A palladium-on-tin substitution (Pd(Sn)) in strontium orthostannate [P42/ncm, no. 138] (substituted fraction x = 1/4) was studied in AM05, where its calculated largest gap near EF equals 0.950 eV and its calculated occupied-unoccupied gap equals 0.950 eV. Experimentally, undoped Sr2SnO4 (Cmce) has an optical gap of 4.6 eV (roughly, at an unstated temperature, by optical absorption).

CdZn5S5Se [R3, no. 146] was studied in HSE06 hybrid DFT, where its calculated largest gap near EF equals 2.992 eV and its calculated occupied-unoccupied gap equals 2.992 eV.

Pt substituting for Sn in Sn2TiO4 [P42/mbc] (1 in 8) was studied in HSE06 hybrid DFT (remark: doubtful), where its calculated largest gap near EF equals 1.293 eV. In experiments on Sn2TiO4 (P42/mbc), the optical gap is 1.5 eV (roughly, the onset of the photovoltage, at an unstated temperature, by surface photovoltage spectroscopy, on a powder).

Within HSE06 hybrid DFT, a neutral nitrogen-site vacancy (V(N)) (site 2 of 4) in YScN2 [P2/m, no. 10] (supercell of 24 atoms) is found to have a calculated largest gap near EF of 0.575 eV and a calculated occupied-unoccupied gap of 0.000 eV.

Within DFT (PBEsol), a neutral sulfur-site vacancy (V(S)) (site 1 of 4) in a sheet of Hf3PtS8 (supercell of 36 atoms) is found to have a calculated largest gap near EF of 0.514 eV and a calculated occupied-unoccupied gap of 0.514 eV.

CsBiO2 [C2/c] was studied in HISS, where its calculated largest gap near EF equals 3.849 eV and its calculated occupied-unoccupied gap equals 3.849 eV.

A neutral zinc-site vacancy (V(Zn)) (site 1 of 2) in ordered Mg0.125Cd0.125Zn0.75O [P3m1, no. 156] (supercell of 32 atoms) was studied in r2SCAN0, where its calculated largest gap near EF equals 1.569 eV, its calculated occupied-unoccupied gap equals 1.185 eV, its total spin moment per cell equals 2 μB and its maximum site-projected spin moment equals 0.648 μB.

Within DFT (PBEsol), K substituting for Na in Cs2NaLi3As2 [Pm] (1 in 4) is found to have a calculated largest gap near EF of 0.571 eV and a calculated occupied-unoccupied gap of 0.571 eV.

Y4Zr3O12 [P-1, no. 2] was studied in r2SCAN+rVV10, where its calculated largest gap near EF equals 4.721 eV and its calculated occupied-unoccupied gap equals 4.721 eV.

Within HSE06 hybrid DFT, a neutral indium-site vacancy (V(In)) (site 1 of 2) in In3GaAl2Sb6 [P2, no. 3] (supercell of 24 atoms) is found to have a calculated largest gap near EF of 0.509 eV and a calculated occupied-unoccupied gap of 0.000 eV.

S substituting for Br (next to 2 Be) in CsBeBr3 [Cmc21] (1 in 18) was studied in HSE06 hybrid DFT, where its calculated largest gap near EF equals 3.553 eV, its calculated occupied-unoccupied gap equals 2.258 eV, its total spin moment per cell equals 1 μB and its maximum site-projected spin moment equals 0.498 μB.

Within r2SCAN0, greenockite (cadmium sulfide) is found to have a calculated largest gap near EF of 3.231 eV and a calculated occupied-unoccupied gap of 3.231 eV. Experiment gives it a band gap of 2.58 eV (at 1.3 K).

A neutral sulfur-site vacancy (V(S)) (next to 1 Ti and 2 Zr) in a sheet of ordered Zr0.75Ti0.25S2 (supercell of 36 atoms) was studied in HSE06 hybrid DFT (remark: doubtful: a hybrid seldom loses a moment, so this one has probably kept a false state from its start), where its calculated largest gap near EF equals 1.289 eV, its calculated occupied-unoccupied gap equals 1.289 eV, its total spin moment per cell equals 0.000 μB and its maximum site-projected spin moment equals 0.719 μB.

A chlorine-on-magnesium substitution (Cl(Mg)) in magnesium acetylide [P42/mnm, no. 136] (substituted fraction x = 1/16) was studied in r2SCAN0 (remark: doubtful), where its calculated largest gap near EF equals 2.371 eV.

Within HSE06 hybrid DFT, CsAcS2 [R-3m, no. 166] is found to have a calculated largest gap near EF of 3.590 eV and a calculated occupied-unoccupied gap of 3.590 eV.

A gallium-on-mercury substitution (Ga(Hg)) in ordered Mg0.25Cd0.25Hg0.5Te [I-42m, no. 121] (substituted fraction x = 1/8) was studied in HSE06 hybrid DFT, where its calculated largest gap near EF equals 0.927 eV and its calculated occupied-unoccupied gap equals 0.000 eV.